DFT results

* MoSi2-type Ti2Pd (I4/mmm), Pb substituting for Pd, 1 in 9: HSE06 mean density of states in a window of roughly ±0.4 eV centred on EF 0.515 states/eV per atom
* MgY2Zn2Cd2 (#12): GAM mean density of states in a window of roughly ±0.4 eV centred on EF 0.621 states/eV per atom
* WPt9In2 (P4/mmm), Co substituting for Pt (site 3 of 4), 1 in 18: PBEsol mean density of states in a window of roughly ±0.4 eV centred on EF 0.610 states/eV per atom, spin polarization near the Fermi level -17.42 %, maximum spin magnetic moment on a single atom 1.434 μ_B
* Mn3Sn (#194): PBEsol mean density of states in a window of roughly ±0.4 eV centred on EF 1.247 states/eV per atom, spin polarization near the Fermi level 31.64 %, maximum spin magnetic moment on a single atom 1.605 μ_B; vs expt.: ordered moment 3 μB (for Mn, by neutron diffraction)